Simulation summary

LDA+U run on cubic perovskite F₃KMn (#221) finished: maximum spin magnetic moment on a single atom = 4.616 μ_B [expt.: ordered moment 5 μB (perovskite, for Mn)]
r2SCAN run on Ba2NiAlF9 (P21) finished: maximum spin magnetic moment on a single atom = 1.750 μ_B
PBEsol run on orthorhombic Br₂Cr₂OS (#25) finished: maximum spin magnetic moment on a single atom = 3.321 μ_B
PBE run on LiCrS2 (C2/m) finished: maximum spin magnetic moment on a single atom = 2.532 μ_B [expt.: LiCrS2 (P-3m1): ordered moment 2.26 μB (for Cr, powder neutron diffraction)]
HSE06 run on hexagonal SbTeV₂ (#187), keeping the Cr₂SbTe lattice finished: maximum spin magnetic moment on a single atom = 2.321 μ_B
vdW-DF-cx run on murashkoite (FeP) finished: maximum spin magnetic moment on a single atom = 0.593 μ_B [expt.: ordered moment 0.46 μB (MnP-type orthorhombic, helimagnetic, for Fe, neutron diffraction)]
PBE+U run on trigonal K₂Ni₂O₇Sn₂ (#162) finished: maximum spin magnetic moment on a single atom = 1.790 μ_B
PBE run on monoclinic FeGe₂Pt (#4), +2.4% biaxial strain in (001), no Poisson relaxation finished: maximum spin magnetic moment on a single atom = 1.843 μ_B, energy difference ΔE with respect to the unstrained lattice = 13.00 meV/atom, avg. in-plane stress (+ = tension) = 5.415 GPa
r2SCAN run on orthorhombic Fe₄O₅ (#63) (remark: not the ground state) finished: maximum spin magnetic moment on a single atom = 3.775 μ_B
PBE+U run on CrMnO3F2 (Cmcm) finished: maximum spin magnetic moment on a single atom = 4.600 μ_B
HSE06 run on Cl₂Co, two-dimensional structure, in-plane ε_xx = ε_yy = +1.2% finished: maximum spin magnetic moment on a single atom = 2.685 μ_B
PBEsol run on CrMnO4 (P21/m), +1.6% uniaxial strain along [001], other dimensions held finished: maximum spin magnetic moment on a single atom = 2.802 μ_B, energy difference ΔE with respect to the unstrained lattice = 1.665 meV/atom, σ (uniaxial, tension positive) = 4.109 GPa
PBE run on trigonal CdMn₃S₄ (#164), at a pressure of 1.5 GPa finished: maximum spin magnetic moment on a single atom = 4.026 μ_B
PBE run on monoclinic CrNaO₂ (#12), applied [010]–[001] shear of +3.38% finished: maximum spin magnetic moment on a single atom = 2.733 μ_B, energy difference ΔE with respect to the unstrained lattice = 2.090 meV/atom, σ_shear = 1.896 GPa
PBE run on tetragonal O₆SrTi₂Zr (#123), at a pressure of 12 GPa (remark: doubtful) finished: maximum spin magnetic moment on a single atom = 0.000 μ_B
RPBE run on trigonal As₂MnO₆ (#162) finished: maximum spin magnetic moment on a single atom = 4.628 μ_B
LDA run on CaMnSnO4 (Imma), +3% uniaxial strain along [100] finished: maximum spin magnetic moment on a single atom = 4.363 μ_B, energy difference ΔE with respect to the unstrained lattice = 4.200 meV/atom, σ (uniaxial, tension positive) = 3.177 GPa
r2SCAN run on tetragonal Ba₂O₁₀RbV₃ (#123) finished: maximum spin magnetic moment on a single atom = 0.000 μ_B
PBE+U run on rhombohedral CrNaSe₂ (#166), +2% (0001) biaxial strain finished: maximum spin magnetic moment on a single atom = 3.366 μ_B [expt.: unstrained CrNaSe2 (R-3m): ordered moment 2.36 μB (for Cr, powder neutron diffraction)]
PBE run on hexagonal CoGa₃Lu₈ (#186) finished: maximum spin magnetic moment on a single atom = 0.000 μ_B
r2SCAN run on tetragonal CaMnSb₂ (#139), at a pressure of 8 GPa finished: maximum spin magnetic moment on a single atom = 3.901 μ_B
PBE run on tetragonal O₂V (#136), keeping the NbO₂ lattice (remark: doubtful) finished: maximum spin magnetic moment on a single atom = 0.909 μ_B
PBE+U run on Li5Fe2V5O12 (C2) finished: maximum spin magnetic moment on a single atom = 3.710 μ_B
r2SCAN run on tetragonal Co₂Cs₅FeO₆ (#122) finished: maximum spin magnetic moment on a single atom = 3.810 μ_B
r2SCAN run on FeWO3F2 (Cmcm) finished: maximum spin magnetic moment on a single atom = 3.660 μ_B
r2SCAN run on orthorhombic AuFeNa₄O₅ (#63) finished: maximum spin magnetic moment on a single atom = 4.010 μ_B
PBE+U run on CuNiWO4 (Cmcm) finished: maximum spin magnetic moment on a single atom = 1.790 μ_B
r2SCAN run on orthorhombic FeMnO₈P₂ (#26) finished: maximum spin magnetic moment on a single atom = 4.170 μ_B
HSE06@PBE run on cubic Cl₆K₂Re (remark: not the ground state) finished: maximum spin magnetic moment on a single atom = 2.203 μ_B [expt.: ordered moment 2.7 μB (for Re, neutron diffraction)]
HSE06 run on trigonal PtSSe₃V (#156), applied [1-100]–[0001] shear of +3% finished: maximum spin magnetic moment on a single atom = 1.629 μ_B
AM05 run on Bi₂MnS₄, two-dimensional structure, in-plane ε_xx = ε_yy = -1% finished: maximum spin magnetic moment on a single atom = 4.445 μ_B
PBE+U run on Sr3Fe2O5 (Immm) finished: maximum spin magnetic moment on a single atom = 3.680 μ_B [expt.: ordered moment 2.76 μB (for Fe, 1.4 K, neutron powder diffraction)]